Simulation summary

NdBi15SbOSe10 (#6) was studied in r2SCAN+rVV10, where its mean atomic volume equals 30.6 Å^3/atom.
Within r2SCAN meta-GGA, Ta6PdTe (#11) is found to have a mean atomic volume of 19.0 Å^3/atom.
Within r2SCANh, Ti4Sn15IrO39F (#1) is found to have a mean atomic volume of 11.6 Å^3/atom.
Within r2SCAN meta-GGA, lithium perrhenate (#110) is found to have a mean atomic volume of 13.7 Å^3/atom. In the lab, LiReO4 (P-1) shows a volume of 14.47 Å³/atom (diffraction).
Within DFT (PBEsol), CsCuSiS3 (#12) is found to have a mean atomic volume of 27.3 Å^3/atom.
Within r2SCAN meta-GGA, K2PdSi5S12 (#125) is found to have a mean atomic volume of 27.2 Å^3/atom.
Ba23Pt11Au2O36 (#6) was studied in r2SCAN meta-GGA, where its mean atomic volume equals 17.8 Å^3/atom.
CsTi7Bi3 (#164) was studied in r2SCAN+rVV10, where its mean atomic volume equals 24.0 Å^3/atom.
CuMg24Cd7O31F (#8) was studied in r2SCANh, where its mean atomic volume equals 12.7 Å^3/atom.
Within r2SCAN+U, Ni(HCO3)2 (#61) is found to have a mean atomic volume of 9.7 Å^3/atom.
Within r2SCAN meta-GGA, CdZnPBr (Pna21) is found to have a mean atomic volume of 26.3 Å^3/atom.
CsSbSe3 (#4) was studied in r2SCAN+rVV10, where its mean atomic volume equals 35.2 Å^3/atom.